r²SCAN+rVV10 gives AlCuSeTe (I2₁2₁2₁) a K0 of 65 GPa. the study of a defect (r²SCAN, against HSE06's band edges) gives the aluminum interstitial in ordered Cd₀.₅Zn₀.₅GeP₂ (I4̄) a defect formation energy at mid-gap under the most favorable growth conditions of 3.86 eV and an interstitial E_f at EF = Eg/2 (elemental chemical potential) of 2.69 eV. r²SCAN predicts that the N₃₁NiSi₁₆(022̄1) surface (R3) has a specific surface energy of 2.0 J m⁻². r²SCAN+rVV10 gives Ag2WS4 (I-42m) a K0 of 25 GPa. r²SCAN+U gives C₂CrLiO₆ (R3̄) (remark: the magnetic order is undecided) a magnetic moment of 0.3 μ_B/atom. HSE predicts that AgInMg₂Se₄ (Cm) has a calculated bandgap energy of 1.2 eV. r²SCAN gives the As₂Au(100) surface (C2/c) (slab: large) a ΔE_COOH* (r2SCAN) of -0.66 eV, a ΔE_HCOO* (r2SCAN) of -0.64 eV and an adsorption energy of COOH relative to that of HCOO at the r²SCAN level of -0.019 eV. DD-r²SCANH with spin-orbit coupling gives Be₂GeP₄Pb (I4̄) a difference between the lowest direct and fundamental band gaps (E_dir − Eg) in DD-r2SCANH of 0.56 eV. band alignment in G0W0 (on r²SCAN's bands) gives the Ca₃O₇Zr₂(100) surface (Cmcm) (remark: about 1.8 eV more on a face of like energy; the crystal distorts in a learned potential) a G₀W₀ ionization energy (IE) of the lowest-energy facet of 6.08 eV and an EA (G0W0) of 0.31 eV. HSE predicts that AsSc₆Se₃ (P2₁/m) has a calculated bandgap energy of 0.0 eV. r²SCAN+rVV10 gives As₇Bi₂₄OsS₄₈ (P1) (remark: the magnetic order is undecided) a magnetic moment of 0.0 μ_B/atom. r²SCAN gives O₄ScTa (Cmmm) a modulus of rigidity of 102 GPa and a Young's modulus (Y) of 263 GPa. r²SCAN predicts that the AuNb₆Ta(210) surface (Pm3̄) has a work function φ of 3.9 eV. r²SCAN predicts that the (100) surface of Ni8Ir2Ge (C2/m) has a specific surface energy of 2.1 J m⁻². r²SCAN gives NbOZr₃ (Pm3̄m) a K0 of 150 GPa. r²SCAN gives Sb₂Sn₂Te₅ (P3̄m1) a magnetic moment of 0.0 μ_B/atom. HSE06+D3 gives B1 MgO a calculated bandgap energy of 7.0 eV. Experiment gives it a band gap of 7.6 eV. r²SCAN gives the La₂MgO₄(001) surface (Cmce) a specific surface energy of 1.1 J m⁻². r²SCAN+rVV10 gives the (-111) surface of CsGeTaS5 (P-1) a specific surface energy of 0.3 J m⁻². r²SCAN+rVV10 gives the SbSc₂Te(101̄4) surface (R3̄m) a work function φ of 3.5 eV. HSE predicts that ZrCuSiAs-type AsLaOZn has a calculated bandgap energy of 1.3 eV. When it is measured, the optical gap is 1.5 eV (direct allowed; weak absorption tail below 3 eV, assigned with bulk data and calculations, optical absorption). HSE06, as a correction to r²SCAN predicts that the cuprite Cu₂O(111) surface has a depth of the HSE06 conduction band minimum below the vacuum level of 3.59 eV and an ionization energy of the lowest-energy surface (HSE06) of 5.55 eV. Experiment gives it an ionisation energy of 5.62 eV (cuprite, simple cubic, (111) face, 300 K, photoemission with 6 eV laser light). Experiment gives Cu2O (Pn-3m) an electron affinity of 3.1 eV (approximate value). r²SCAN predicts that La2Mn2Si2N (C2/m) has a maximum on-site magnetic moment of 3.02 μB, a Js of 0.00 T, an abs(P(EF)) of 0.00 % and a FM stabilisation energy against the most favourable competing order of -138 meV per magnetic atom. r²SCAN+rVV10 gives the CoFe₃Ga(510) surface (Cm) a specific surface energy of 2.4 J m⁻². r²SCAN gives Al₄C₅Zr₂ (R3̄m) a volumetric mass density of 4.40 g cm⁻³, an energy above the lowest-energy combination of other phases of 29 meV per atom, an E_coh of 6.31 eV per atom and a DOS at EF of 0.17 per eV per atom. r²SCAN gives LiAlO2 (Pna21) a modulus of rigidity of 63 GPa and a Young's modulus (Y) of 156 GPa. r²SCANh gives AlGe₇O₃₂Sr₁₆ (P1) an average volume per atom of 15 Å³/atom. r²SCAN predicts that the O₃Sc₂(011̄2) surface (R3̄c) has an adsorption energy E_ads of NH₃ on a surface metal or metalloid cation of -1.08 eV. HSE06, as a correction to r²SCAN+rVV10 gives the chalcopyrite AgGaTe₂(110) surface a HSE06-calculated ionization energy (IE) of 5.35 eV and an E_vac − E_CBM (HSE06, most stable face) of 3.96 eV. r²SCAN predicts that Al₂Zn (P3̄m1) has a Fermi velocity (RMS average) of 14.59 10⁵ m/s, a Drude plasma frequency for E ∥ a of 10.83 eV, a plasma frequency for light polarized along b of 10.83 eV and an ωp (E ∥ c) of 11.57 eV. r²SCAN+rVV10 predicts that Be₂MgSe₃ (Cc) has a magnetic moment of 0.0 μ_B/atom. r²SCAN predicts that B2 RuZr (Pm3̄m) has a volumetric mass density of 9.22 g cm⁻³, an E_coh of 6.71 eV per atom and a DOS at EF of 0.234 per eV per atom.